DFT results

crystal; symmetry; case; theory; remark; result; expt.
Ru; Fm-3m; -; r2SCAN+rVV10; -; average volume per atom 13.4 A^3/atom; Ru (P63/mmc): volume 13.55 Å³/atom (diffraction)
AuAg3(0001) surface; P63/mmc, No. 194; 4.8-Å-thick slab; PBE; doubtful; DOS near EF (about ±0.2 eV) 0.281 states/eV per atom; -
ordered Mg0.5Zn0.5O(11-20) surface; R3m, No. 160; 6.5-Å-thick slab; rigid-ion Morse (force field); -; γ_surf 1.28 J/m^2; -
Cs2SnBr5Cl; I4mm, No. 107; -; LDA; -; "maximum zone-centre vibrational frequency of the computational cell 268.2 cm⁻¹; ΔE_mix vs. Fm-3m Cs2SnCl6 and Fm-3m Cs2SnBr6 3.668 meV atom⁻¹"; -
Mo4S6TeSe; -; sheet; PBEsol; doubtful; valence band maximum below the vacuum level 5.79 eV; -
ScSbTe3; P2/m, No. 10; -; PBE+D3(BJ); -; average volume per atom 30.2 A^3/atom; -
Heusler NbRu2Al(110) surface; -; 8.6-Å-thick slab; r2SCAN; -; work function φ 4.47 eV; -
WSSe; P3m1; neutral W vacancy (site 1 of 4), 36-atom cell, from the pure elements; PBE+D3(BJ); -; formation enthalpy 5.33 eV; -
nickel monoxide (NiO); Fm-3m, No. 225; (001) surface plane, 8.4-Å-thick slab; rigid-ion Morse (force field); not the ground state; γ_surf 1.11 J/m^2; -
ordered W0.5Mo0.5Al5; P312, No. 149; -; PET-MAD-S 1.6 (machine-learned potential); -; enthalpy of formation -0.22 eV/atom; -
Zr2CN; P4/mmm; neutral N vacancy, 32-atom cell, from the pure elements; r2SCAN; -; formation enthalpy 3.87 eV; -
Sr2Ca4SnGeO2; Cmmm, No. 65; -; HSEsol; doubtful: the step to a band edge, which was taken from another method's bands, may not hold here; calculated Eg 0.00 eV; -
CdPTe3; R-3, No. 148; free-standing 2D crystal, 2-layer slab; PBE; -; valence band maximum below the vacuum level 4.96 eV; -
CrGeTe2; -; (10-10) film, about 11 Å thick (on the ordered crystal's own axes); HSE06; -; net magnetization 1.00 μB/atom; -
BN; P-6m2; sheet, 5 layers; LDA; -; cleavage energy 0.16 J/m^2; -
Ta3Ge4Si2(001) surface; C2, No. 5; 20.0-Å-thick slab; optB88-vdW; -; work function φ 4.51 eV; -
GeSb2SeTe3; R3m; sheet, 1 layer; r2SCAN+rVV10; doubtful; valence band maximum below the vacuum level 6.00 eV; -
FeSi-type RuSi; P213; -; PBEsol; -; enthalpy of formation -0.71 eV/atom; RuSi (phase not stated): formation enthalpy -67 kJ/mol (298 K)
YCo2B2; Fmmm; -; PBEsol; -; calculated Eg 0.00 eV; -
La8O8TeSSe2; C2/m, No. 12; -; PBE; -; hole effective mass (harmonic mean over directions) 0.834 m_e; -
Ni3Cu3Sn2; Pm, No. 6; -; PBEsol; -; enthalpy of formation -0.12 eV/atom; -
TaWSi4(010) surface; Cmmm, No. 65; 16.0-Å-thick slab; optB86b-vdW; -; DOS near EF (about ±0.2 eV) 0.357 states/eV per atom; -
CdAs; -; (010) film, about 8 Å thick, with Bi for the outermost As; PBEsol; -; electron affinity (EA) 3.86 eV; -
tungsten telluride (WTe2); -; neutral vacancy on the tellurium sublattice (VTe) in a sheet, calculated in a cell of 36 atoms; LDA; doubtful; electron affinity (EA) 3.86 eV; -
Cd3BeS2Se2; Cmm2; neutral Be interstitial, 32-atom cell; HSE06@PBE; -; "calculated widest band gap in the vicinity of the Fermi level 1.569 eV; calculated electronic gap between occupied and empty levels 1.569 eV"; -
wurtzite aluminium nitride; P63mc, No. 186; neutral native aluminum interstitial (Al_{i}), biaxially strained by +1% in the (0001) plane, cell of 36 atoms; PBEsol; doubtful; total spin moment per cell 0.926 μ_B; -
In3Ga2AlP6; P3m1, No. 156; neutral vacancy on the phosphorus sublattice (VP) (site 2 of 6), calculated in a cell of 36 atoms; r2SCAN; -; "average nearest-neighbor outward relaxation at the defect site -0.254 Å; maximum atomic displacement in the host lattice 0.376 Å"; -
ordered Mg0.5Hg0.5Te(11-20) surface; R3m, No. 160; 9.2-Å-thick slab; HSE06@PBE; -; calculated Eg 1.97 eV; -
ordered Ga0.25Al0.75As; Pm, No. 6; -; PET-MAD-S 1.6 (machine-learned potential); -; bulk modulus B0 68 GPa; -
ThRhGa; P31m, No. 157; neutral gallium antisite on the rhodium site (GaRh) (next to 3 Ga and 6 Th), relative to the pure elements, supercell of 27 atoms; SevenNet-0 (machine-learned potential); -; formation enthalpy 0.91 eV; -
GaAl2N3; P-3m1, No. 164; neutral vacancy on the nitrogen sublattice (VN) (next to 3 Al and 3 Ga), calculated in a cell of 24 atoms; r2SCAN; -; "calculated widest band gap in the vicinity of the Fermi level 1.660 eV; calculated electronic gap between occupied and empty levels 0.000 eV"; GaAl2N3 (alloy, P63mc): band gap 4.87 eV (film, optical transmittance and reflectance)
PbSbAsO6; P312, No. 149; -; MACE-MPA-0 (machine-learned potential); -; "polycrystalline transverse sound velocity 2.703 km s⁻¹; Debye temperature ΘD from the average sound velocity 370.3 K"; -